Compound	Space group	Functional	Remark	Theoretical bandgap [eV]	lab value
SrPd2S4	P21/m	r2SCAN meta-GGA	-	1.03	-
K<sub>3</sub>YSi<sub>2</sub>O<sub>7</sub>	P6<sub>3</sub>/mmc	r2SCAN meta-GGA	-	4.17	-
VSe2F5	P-1	r2SCAN+U+rVV10	-	0.20	-
melilite-type Na<sub>2</sub>LiBe<sub>2</sub>F<sub>7</sub>	-	r2SCAN meta-GGA	-	8.04	-
RbSm3F10	Fm-3m	r2SCAN meta-GGA	4f levels left out	7.50	-
BiCrTeO<sub>6</sub>	P-31c	r2SCAN+U	-	2.59	-
Nb<sub>2</sub>CuC MAX phase	-	r2SCAN meta-GGA	-	0.00	-
Ag2HgSnTe2Se2	Fmm2	r2SCAN+rVV10	-	0.00	-
Zn<sub>2</sub>GaTaN<sub>4</sub>	Pmn2<sub>1</sub>	r2SCAN meta-GGA	-	3.00	-
BaCuO<sub>2</sub>	Cmcm	r2SCAN meta-GGA	-	0.99	-
La3Y5O12	P1	r2SCAN meta-GGA	-	3.99	-
Ba2PrSbO6	Fm-3m	r2SCAN meta-GGA	4f levels left out	4.80	-
Ni3Mo2O8(SeO3)	P-1	r2SCAN+U	-	2.65	-
Nd<sub>2</sub>Zr<sub>2</sub>O<sub>7</sub>	Fd-3m	r2SCAN meta-GGA	4f levels left out	4.10	-
USi<sub>3</sub>	Pm-3m	r2SCAN meta-GGA	-	0.00	band gap = 0 eV (a metal, no gap)
HgZnSeS	R3m	r2SCAN+rVV10	-	0.61	-